{"formula": "HfSi2Ti", "sg": "P21/m, No. 11", "case": "-2.4% uniaxial strain along [001]", "xc": "PBEsol", "density of states within about 0.2 eV of the Fermi level [states/eV per atom]": 0.265, "energy relative to the unstrained cell [meV/atom]": 5.172, "uniaxial stress, positive in tension [GPa]": -4.444}
{"formula": "wurtzite GaN", "sg": "P63mc", "case": "+1% uniaxial strain along [11-20]", "experiment": "unstrained GaN (P63mc): highest zone-centre phonon = 692 cm⁻¹ (300 K, inelastic x-ray scattering)", "xc": "GFN1-xTB (tight binding)", "remark": "without LO-TO splitting", "highest zone-center phonon [cm⁻¹]": 460}
{"formula": "CoFe6Pt", "sg": "P4/mmm, No. 123", "case": "-1% uniaxial strain along [110]", "xc": "PBE", "density of states within about 0.2 eV of the Fermi level [states/eV per atom]": 0.608, "spin polarisation near the Fermi level [%]": -45.12, "largest spin moment on one atom [μB]": 2.750, "energy relative to the unstrained cell [meV/atom]": 0.581, "uniaxial stress, positive in tension [GPa]": -1.396}
{"formula": "GST124", "case": "2D slab, +1.5% biaxial strain in its plane", "xc": "MS2", "energy relative to the unstrained cell [meV/atom]": 3.148, "mean in-plane stress, positive in tension [N/m]": 1.683}
{"formula": "Al8As7Sb", "sg": "Pm, No. 6", "case": "-1% biaxial strain in the (001) plane", "xc": "PBEsol", "lattice constant a [Å]": 9.573, "lattice constant b [Å]": 4.011, "lattice constant c [Å]": 9.752, "density [g/cm³]": 3.828, "mean distance to the nearest neighbour [Å]": 2.459, "shortest distance from Sb to its first shell of neighbours [Å]": 2.590}
{"formula": "silver metaborate", "sg": "P21/c, No. 14", "xc": "PBEsol", "mean distance from the Ag site to its 4 nearest neighbours [Å]": 2.416}
{"formula": "CoNiPt", "sg": "P3m1, No. 156", "xc": "PBE", "magnetic moment [μB per atom]": 0.9}
{"formula": "HfMo2N3", "sg": "P-3m1", "xc": "PBE", "density [g/cm³]": 10.70, "mean distance to the nearest neighbour [Å]": 2.186, "lattice constant a [Å]": 3.100, "lattice constant c [Å]": 7.692, "mean distance from the Mo site to its 6 nearest neighbours [Å]": 2.201}
{"formula": "GeSiWZr", "sg": "Pmm2, No. 25", "xc": "PBEsol", "formation energy [eV per atom]": -0.2}
{"formula": "Al2AsGaP2", "sg": "Imm2, No. 44", "xc": "HSE06@PBE", "calculated smallest direct gap [eV]": 2.289}
{"formula": "Lu3PbS4", "sg": "Pm-3m", "xc": "r2SCAN", "bulk modulus [GPa]": 90}
{"formula": "MoN4Nb2Ti", "sg": "P3m1, No. 156", "case": "-0.5% biaxial strain in the (11-20) plane", "xc": "PBE", "density of states within about 0.2 eV of the Fermi level [states/eV per atom]": 0.398, "energy relative to the unstrained cell [meV/atom]": 1.143, "mean in-plane stress, positive in tension [GPa]": -3.285}
{"formula": "calcite-type gallium borate", "sg": "R-3c, No. 167", "xc": "HSE06", "calculated band gap [eV]": 6.2}
{"formula": "CaPb2S6Sr", "sg": "I-42m, No. 121", "xc": "MACE-MPA-0 (machine-learned potential)", "formation energy [eV per atom]": -0.8}
{"formula": "MoSe2Te2W", "sg": "Cm, No. 8", "case": "+2.4% uniaxial strain along [010], other dimensions held", "xc": "rev-vdW-DF2", "hole mass (harmonic mean over directions) [m_e]": 1.296, "energy relative to the unstrained cell [meV/atom]": 5.712, "uniaxial stress, positive in tension [GPa]": 3.307}
{"formula": "Sr5Bi3", "sg": "P63/mcm", "xc": "r2SCAN", "calculated band gap [eV]": 0.0}